First-principles data

GaAs (space group P42/mnm), +3.6% biaxial strain in the (001) plane | GFN1-xTB (tight binding) | atomic volume: 26.7 Å3/atom [measured: unstrained GaAs (F-43m): volume = 22.59 Å³/atom (diffraction)]
Ac1 Ag1 O1 Se1 (space group P4/nmm, no. 129) | MS2 | heat of formation: -2.08 eV per atom
L12 PtPd3 | r²SCAN | density of states within about 0.2 eV of the Fermi energy: 1.879 states/eV per atom | Fermi-surface average of v_F: 2.740 10⁵ m/s
As2 Bi1 Cd2 Sb1 Sn2 (space group C2, no. 5), at 1 GPa | SevenNet-l3i5+D3(BJ) (machine-learned potential) (remark: doubtful: it relaxed to a cell whose proportions differ from the given one's by over 8%) | lowest optical-branch frequency at the BZ center (negative for an imaginary mode): 27.88 1/cm
Ag2 Sc1 Zn1 (space group Fm-3m, no. 225) | optB88-vdW | heat of formation: -0.30 eV per atom
Ca2 Mg3 Pd2 (space group C2/m, no. 12), +2% (001) biaxial strain | HSE06 | density of states within about 0.2 eV of the Fermi energy: 0.415 states/eV per atom | strain energy E_s: 3.591 meV atom⁻¹ | mean in-plane stress (negative in compression): 1.277 GPa
Au1 Ir4 Ni1 (space group P4/mmm, no. 123) | GAM | heat of formation: 0.19 eV per atom
Ge3 Hf1 Mn3 Sc2 (space group Amm2, no. 38) | vdW-DF-cx (remark: doubtful: it includes the strain energy of another functional's geometry) | mixing energy relative to ScMnGe and HfMnGe in the P-62m structure: -2.554 meV atom⁻¹